Calculated properties

Task: estimate the PET-OMat-S (machine-learned potential) result for a nanosheet of TaTe<sub>2</sub> (remark: without LO-TO splitting).
Answer: maximum zone-center phonon frequency (no LO-TO splitting) 218 cm⁻¹

Q: What does rigid-ion Morse (force field) give for tetragonal MgZnO<sub>2</sub> (space group No. 123) ((001) biaxial strain, ε = +1.5%) (remark: without LO-TO splitting)?
A: The maximum zone-center phonon frequency (no LO-TO splitting) is 662 cm⁻¹.

Q: What does rev-vdW-DF2 give for cubic YCd<sub>3</sub> (space group No. 225) (remark: without LO-TO splitting)?
A: The maximum zone-center phonon frequency (no LO-TO splitting) is 152 cm⁻¹.

As measured, NaAlH4 (I41/a) has a highest zone-centre phonon of 1762 cm⁻¹ (Raman).
Task: estimate the MACE-MPA-0 (machine-learned potential) result for tetragonal NaAlH<sub>4</sub> (space group No. 137) (remark: without LO-TO splitting).
Answer: maximum zone-center phonon frequency (no LO-TO splitting) 1796 cm⁻¹

Q: What does PET-OMAD-S (machine-learned potential) give for orthorhombic Ba<sub>2</sub>AuSbS<sub>4</sub> (space group No. 47) (remark: without LO-TO splitting)?
A: The maximum zone-center phonon frequency (no LO-TO splitting) is 298 cm⁻¹.

Task: estimate the PET-OMat-S (machine-learned potential) result for cubic Laves phase HfZn<sub>2</sub> (remark: without LO-TO splitting).
Answer: maximum zone-center phonon frequency (no LO-TO splitting) 275 cm⁻¹

Task: estimate the SevenNet-l3i5 (machine-learned potential) result for tetragonal RuCuAl<sub>4</sub> (space group No. 97) (remark: without LO-TO splitting).
Answer: maximum zone-center phonon frequency (no LO-TO splitting) 354 cm⁻¹

Q: What does DFT-r2SCAN give for rock-salt LuBi (space group No. 225) (remark: without LO-TO splitting)?
A: The maximum zone-center phonon frequency (no LO-TO splitting) is 114 cm⁻¹.

Q: What does DFT-PBEsol give for monoclinic NiP<sub>2</sub> ((100) biaxial strain, ε = +1.6%) (remark: without LO-TO splitting)?
A: The maximum zone-center phonon frequency (no LO-TO splitting) is 433 cm⁻¹.

Task: estimate the SevenNet-l3i5 (machine-learned potential) result for cubic Ta<sub>2</sub>MoOs (space group No. 225) ((001) biaxial strain, ε = +1.5%) (remark: without LO-TO splitting).
Answer: maximum zone-center phonon frequency (no LO-TO splitting) 143 cm⁻¹

Q: What does DFT (LDA) give for GeSi7 (space group Pmm2) (+3% shear strain between [100] and [010]) (remark: without LO-TO splitting)?
A: The maximum zone-center phonon frequency (no LO-TO splitting) is 513 cm⁻¹.

Q: What does DFT-PBEsol give for TiCO4 (space group P63mc) (remark: without LO-TO splitting)?
A: The maximum zone-center phonon frequency (no LO-TO splitting) is 1199 cm⁻¹.

Experiment gives unstrained InP (zinc blende (B3), F-43m) a highest zone-centre phonon of 306.9 cm⁻¹ (confocal micro-Raman).
Task: estimate the DFT-PBE result for ZB InP ((001) biaxial strain, ε = -1%) (remark: without LO-TO splitting).
Answer: maximum zone-center phonon frequency (no LO-TO splitting) 288 cm⁻¹

Task: estimate the DFT-PBE result for a nanosheet of Bi<sub>2</sub>S<sub>3</sub> (remark: without LO-TO splitting).
Answer: maximum zone-center phonon frequency (no LO-TO splitting) 257 cm⁻¹

Q: What does SevenNet-l3i5 (machine-learned potential) give for orthorhombic MnFe<sub>2</sub>Pd<sub>4</sub>Co<sub>5</sub> (space group No. 25) (remark: without LO-TO splitting)?
A: The maximum zone-center phonon frequency (no LO-TO splitting) is 310 cm⁻¹.

Q: What does MACE-MPA-0+D3(BJ) (machine-learned potential) give for rhombohedral In<sub>2</sub>GaAlO<sub>6</sub> (space group No. 146) (remark: without LO-TO splitting)?
A: The maximum zone-center phonon frequency (no LO-TO splitting) is 649 cm⁻¹.

Q: What does DFT-PBE give for chalcopyrite-type LiPN<sub>2</sub> ((001) biaxial strain, ε = -0.5%) (remark: without LO-TO splitting)?
A: The maximum zone-center phonon frequency (no LO-TO splitting) is 1019 cm⁻¹.

Task: estimate the PET-OMat-S (machine-learned potential) result for ScIn2Al2N5 (space group C2/m) (remark: without LO-TO splitting).
Answer: maximum zone-center phonon frequency (no LO-TO splitting) 687 cm⁻¹

Task: estimate the DFT-r2SCAN result for hexagonal Mg<sub>3</sub>BiPAs<sub>2</sub> (space group No. 187) (1.5 GPa) (remark: without LO-TO splitting).
Answer: maximum zone-center phonon frequency (no LO-TO splitting) 445 cm⁻¹

Task: estimate the DFT (LDA) result for cubic LiCdF<sub>3</sub> (space group No. 221) (remark: without LO-TO splitting).
Answer: maximum zone-center phonon frequency (no LO-TO splitting) 538 cm⁻¹

Task: estimate the PBE+D3(BJ) result for hexagonal In<sub>2</sub>SeS (space group No. 187) (remark: without LO-TO splitting).
Answer: maximum zone-center phonon frequency (no LO-TO splitting) 275 cm⁻¹

Q: What does MACE-MPA-0 (machine-learned potential) give for trigonal NbSiC<sub>2</sub> (space group No. 156) (remark: without LO-TO splitting)?
A: The maximum zone-center phonon frequency (no LO-TO splitting) is 680 cm⁻¹.

Q: What does EAM (force field) give for cubic MoAg (space group No. 221) (remark: without LO-TO splitting)?
A: The maximum zone-center phonon frequency (no LO-TO splitting) is 194 cm⁻¹.

Q: What does optB88-vdW give for L12 AlPt<sub>3</sub> (remark: without LO-TO splitting)?
A: The maximum zone-center phonon frequency (no LO-TO splitting) is 205 cm⁻¹.